Computed values

* Hg2Cd4S3Se3 in No. 156, pressure: 3 GPa: SCAN0 calculated smallest direct gap 1.830 eV
* perovskite magnesium metagermanate: HSE06 calculated smallest direct gap 4.988 eV, median energy of the optical transitions 12.64 eV; vs lab value: MgGeO3 (Pbca): optical gap = 5.68 eV (polycrystal, 295 K, diffuse reflectance)
* C27H22N2O in No. 2, pressure: 2 GPa: LDA calculated smallest direct gap 1.881 eV
* Cs2SiF6 in Fm-3m: evGW0@PBEsol calculated smallest direct gap 11.46 eV
* Ag3AuZn2O8 in P-1: GW (G0W0@HSE06) calculated smallest direct gap 2.662 eV
* Mg2CdZnO4 in P3m1, +2.4% biaxial strain in the (0001) plane: GW (G0W0@r²SCAN) calculated smallest direct gap 2.341 eV
* BaSrNH in No. 8, +1% (010) biaxial strain: HSE06@PBE calculated smallest direct gap 2.906 eV
* C12H4N4S3 in No. 33, pressure: 1.5 GPa: HSE06+D3(BJ) calculated smallest direct gap 1.871 eV